Formula  Symmetry  System  expt.  Method  Calculated band gap [eV]
hexagonal Ge1 In1 P1  P63/mmc  -  -  r2SCAN+D3(BJ)  0.00
trigonal Se1 Te1 Zr1  P3m1  pressure: 2 GPa  -  PBE+rVV10L  0.00
8H-SiC  -  +1% biaxial strain parallel to (0001)  unstrained SiC (8H, P63mc): band gap 2.86 eV (indirect, exciton gap)  HSE06@PBE  2.64
orthorhombic Ge1 La1 N1 O2  Pmma  -  -  RPBE  0.00
monoclinic ordered Si0.5Ge0.5  Pm  -1% biaxial strain parallel to (001)  Si0.5Ge0.5 (alloy, amorphous): optical gap 1.45 eV (film, hydrogenated a-Si,Ge:H, about 50 at.% Ge, glow discharge, Tauc plot)  HSE06@PBE  0.88
orthorhombic Cd2 Mg2 S3 Se1  Cmmm  -1% biaxial strain parallel to (010)  -  HSE03  0.77
trigonal Ge1 O8 Ti3  P312  uniaxial [0001] strain of -1.5%  -  HSE06  5.19
orthorhombic Ca1 O6 Sr1 Ta2  Imm2  -  -  HSEsol  0.00
R-phase BiFeO3  -  uniaxial [0001] strain of +1%  -  PBE+U  2.21
tetragonal ordered ZnS0.5Se0.5  P-4m2  +3% biaxial strain parallel to (100)  -  WC  1.14
tetragonal Ge1 Hf1 O4  P-4m2  -  -  r2SCAN  1.71
cinnabar HgTe  -  -0.5% biaxial strain parallel to (0001)  unstrained HgTe (F-43m): band gap 0.0 eV (300 K)  GW (G0W0 from PBE)  1.08
orthorhombic O9 Pb3 Sn2 Zr1  Cmmm  with the lattice vectors of Pb3ZrTi2O9  -  r2SCAN  3.16
Cd3SeTe2  I-4m2  at 4.5 GPa  -  HSE06  1.46
hexagonal As1 Mn3 Ni3 P2  P-6  +2.4% biaxial strain parallel to (0001)  -  PBEsol  0.00
monoclinic H2 Na2 O1 S1  Pm  -  -  HSE06@PBE  3.99
Sb2Te3  R-3m  at 6 GPa  Sb2Te3 (R-3m) at ambient pressure: band gap 0.3 eV (300 K)  HSE06  0.00
monoclinic Mo1 Nb3 Ru5 Ti1  Pm  uniaxial [100] strain of +3%  -  PW91  0.00
trigonal Al5 In1 N6  P3m1  -  -  SCAN  1.82
monoclinic Cl2 Pd1  C2/m  -  -  r2SCAN+rVV10  0.75
rhombohedral ordered In0.75Al0.25P  R3m  +2% biaxial strain parallel to (0001)  In0.75Al0.25P (alloy, P63mc): band gap 2.05 eV (nanostructure, 300 K, cathodoluminescence)  HSE06  1.75
rhombohedral Bi2 Mg1 Zr1  R-3m  uniaxial [0001] strain of -0.5%  -  LDA  0.00
MgZnSn2O6  R3  at 6 GPa  -  HSE06@PBE  3.97
monoclinic Al1 Ga1 O3  Cm  +2% biaxial strain parallel to (100)  Al1 Ga1 O3 (alloy, R-3c): band gap 6.45 eV (film, XPS energy-loss onset)  PBEsol  2.98
trigonal Mg2 O3 Zn1  P-3m1  +2% [0001] uniaxial strain, lateral dimensions fixed  -  HSE06@PBE  4.47
NiBi2  C2/m  -1.6% biaxial strain in the (001) plane  -  PBEsol  0.00
Ge  -  sheet  -  PBE  0.00
triclinic ordered Hf0.25Zr0.75O2  P1  -  -  HSE06@PBE  5.61
tetragonal Ge2 Si2 Ta1 W1  P4mm  -  -  PBE  0.00
monoclinic C1 N2 Nb4 Si1  C2/m  +1.5% biaxial strain parallel to (001)  -  PBE  0.00
ordered WTe1.5S0.5  -  sheet, biaxial in-plane strain ε = -1.5%  -  HSE06  1.79
cubic SrCl2  -  -2% biaxial strain parallel to (001)  unstrained SrCl2 (Fm-3m): band gap 7.5 eV (Cl K and L2)  PBE  5.25